Computed values

We ran HSEsol on helvine (Be$_3$Mn$_4$Si$_3$O$_{12}$S) (remark: in its own antiferromagnetic order) and found that its magnetic moment per atom is 0.00 μB/atom.
When BaMnF4 in Cmc21 is calculated with r2SCAN0, Reuss's bound, as under hydrostatic pressure, the bulk modulus B$_0$ is 56 GPa.
We ran r2SCANh on Zn$_3$P$_2$S$_8$ in P$\bar{4}$n2, no. 118 and found that its formation energy is -0.61 eV/atom.
We ran revPBE on orthorhombic NdFeO$_3$ (remark: 4f moments left out) and found that its local spin moment on Fe is 3.61 μ_B. When NdFeO3 (Pnma) is measured, the ordered moment is 4.57 μB (for Fe, 43 K, neutron powder diffraction).
We ran SCAN on CaSnO3 in Pnma and found that its bulk modulus B$_0$ is 167 GPa. In the lab, it shows a bulk modulus of 166 GPa (powder, ultrasonic interferometry).
When monoclinic double perovskite Sr$_2$YbNbO$_6$ is calculated with B3LYP, the local spin moment on Yb is 0.98 μ_B.
We ran HSE06 on Ni3(BO3)2 in Pnnm and found that its calculated minimum direct band gap is 4.99 eV.
When monoclinic NaNiO$_2$ is calculated with revPBE+D3 (remark: in its own antiferromagnetic order), the magnetic moment per atom is 0.00 μB/atom.